DFT results

[r²SCAN+D3(BJ)-ATM] V5RuGe2 [P-4m2, No. 115]: mean atomic volume = 13.1 Å³/atom
[DFT (PBEsol)] FeSeO [P2_1/c, No. 14], biaxial ε∥ = -1.2%, (100) plane: mean atomic volume = 11.4 Å³/atom
[hybrid DFT (HSE06)] β-USi2 [P6/mmm], +3% biaxial strain in the (10-10) plane, other dimensions held: net magnetization = 0.68 Bohr magnetons per atom
[DFT (r2SCAN)] Fe3As [Pm-3n, No. 223]: density of states within about 0.2 eV of the Fermi energy = 0.563 states/eV per atom, spin polarization around the Fermi energy = -35.54 %, Voigt–Reuss–Hill shear modulus = 67.05 GPa, Young's modulus (Voigt–Reuss–Hill average) = 173.4 GPa, maximum local spin moment = 2.764 μB, energy difference ΔE with respect to the Pm-3m phase = 27.57 meV per atom
[PET-OMat-S (machine-learned potential)] palladium monotelluride (PdTe) [Fm-3m, No. 225], (001) plane strained biaxially by +1.5%, remaining dimensions unchanged: min. optical phonon freq. at Γ (imag. as negative) = 108.3 cm^-1
[DFT (PBEsol)] Li2HgSiS2Se2 [Fmm2, No. 42] (remark: doubtful): directional harmonic mean hole mass ⟨1/mh*⟩⁻¹ = 0.972 m0
[HISS] VRh [P4/mmm, No. 123], uniaxial [100] strain of +2%, laterally clamped: density of states within about 0.2 eV of the Fermi energy = 0.761 states/eV per atom, average Fermi velocity = 6.108 10⁵ m/s, energy relative to the unstrained structure = 7.377 meV per atom, uniaxial stress (tension positive) = 8.273 GPa
[DFT (r2SCAN)] RuPd4PtSi3 [Amm2, No. 38]: density of states within about 0.2 eV of the Fermi energy = 0.375 states/eV per atom, Voigt–Reuss–Hill shear modulus = 64.16 GPa, Young's modulus (Voigt–Reuss–Hill average) = 173.3 GPa, ν_VRH = 0.350, longitudinal wave speed cL in a polycrystal = 5.165 km s⁻¹, vt (polycrystal) = 2.479 km s⁻¹
[vdW-DF-C09] MgZnSSe [P6_3mc, No. 186]: calculated min. direct gap = 2.034 eV
[HSE06+D3] CHN [I4mm, No. 107], at a pressure of 2 GPa: photon energy at which the absorption coefficient reaches 10 μm⁻¹ = 8.207 eV, reflectance (589 nm) = 5.045 %, n(589 nm) = 1.579, extinction coefficient k at 589 nm = 0.000, n(193 nm) = 1.795, extinction coefficient k at 193 nm = 0.000
[hybrid DFT (HSE06)] ZrSeTe [C2/m, No. 12]: calculated energy gap = 0.00 eV
[DFT (LDA)] SrPd2SnP [I4mm, No. 107], biaxial ε∥ = +1.2%, (001) plane: density of states within about 0.2 eV of the Fermi energy = 0.431 states/eV per atom
[DFT (PBEsol)] Pd12AuSn3 [P4/mmm], +1% uniaxial strain along [001]: density of states within about 0.4 eV of the Fermi energy = 0.736 states/eV per atom, energy relative to the unstrained structure = 0.399 meV per atom, uniaxial stress (tension positive) = 0.941 GPa
[hybrid DFT (HSE06)] AuPd2CuSn2 [P3m1]: density of states within about 0.2 eV of the Fermi energy = 0.257 states/eV per atom
[DFT (r2SCAN)] Pb3SnSeTe2S [Pmm2, No. 25], biaxial ε∥ = -0.8%, (001) plane (remark: doubtful: the cell may not be fully relaxed): mean atomic volume = 30.6 Å³/atom
[hybrid DFT (HSE06)] FeAlSi2 [Cmcm, No. 63]: density of states within about 0.2 eV of the Fermi energy = 0.228 states/eV per atom
[PET-MAD-S 1.6 (machine-learned potential)] BaZnO2 [P3121], -2.4% biaxial strain in the (10-10) plane: energy relative to the unstrained structure = 7.655 meV per atom, mean biaxial stress (tension positive) = -3.071 GPa
[DFT (r2SCAN)] SnGe2C2 [Imm2, No. 44]: calculated energy gap = 0.00 eV
[hybrid DFT (HSE06)] ScPt5As [P4/mmm, No. 123], keeping the YPt5As lattice: density of states within about 0.2 eV of the Fermi energy = 0.151 states/eV per atom
[hybrid DFT (HSE06)] sodium tantalate (NaTaO3) [Pnma, No. 62], at a pressure of 3 GPa: calculated min. direct gap = 3.949 eV [experiment: NaTaO3 (orthorhombic perovskite, Pnma) at ambient pressure: band gap = 4.0 eV]
[r²SCAN+D3(BJ)] CaLi4P2 [Cmmm, No. 65]: E_form = -0.72 eV per atom
[rigid-ion Morse (force field)] titanite-type CaGe2O5 [C2/c], +1.2% biaxial strain in the (100) plane: mean atomic volume = 12.0 Å³/atom [experiment: unstrained CaGe2O5 (P1): volume = 11.28 Å³/atom (diffraction)]
[r²SCAN+D3(BJ)] SiH2Br2 [C2/c, No. 15], at a pressure of 6 GPa: directional harmonic mean hole mass ⟨1/mh*⟩⁻¹ = 1.158 m0
[PBEsol+DMFT] MnFeCoNi [R3m, No. 160]: calculated energy gap = 0.00 eV
[PET-OMat-S (machine-learned potential)] La3LuPt4Sn2 [Amm2, No. 38]: B0 = 88 GPa
[BEEF-vdW] BaV3O8 [C2/m, No. 12]: net magnetization = 0.08 Bohr magnetons per atom
[DFT (LDA)] C4H2N10O7 [Pc, No. 7], at a pressure of 6 GPa: calculated min. direct gap = 2.035 eV
[DFT (PBEsol)] H4PbAsCl3 [R3, No. 146]: mean atomic volume = 20.0 Å³/atom
[DFT (PBEsol)] Al4GaN5 [I-4m2, No. 119]: Voigt–Reuss–Hill shear modulus = 116.2 GPa, Young's modulus (Voigt–Reuss–Hill average) = 291.9 GPa, single-crystal elastic constant C11 = 395.1 GPa, single-crystal elastic constant C12 = 47.34 GPa, single-crystal elastic constant C13 = 157.1 GPa
[DFT (r2SCAN)] SbAl4PAs4 [Imm2], at 6 GPa: longest Sb–X distance (X = first-shell neighbor) = 2.740 Å, volumetric strain = -7.483 %
[DFT (PBEsol)] HfTi2N3 [C2/m, No. 12], biaxial ε∥ = +0.5%, (010) plane: density of states within about 0.4 eV of the Fermi energy = 0.387 states/eV per atom, energy relative to the unstrained structure = 0.978 meV per atom, mean biaxial stress (tension positive) = 3.213 GPa
[HISS] 2H-MoTe2 [P63/mmc] (remark: doubtful): directional harmonic mean hole mass ⟨1/mh*⟩⁻¹ = 1.095 m0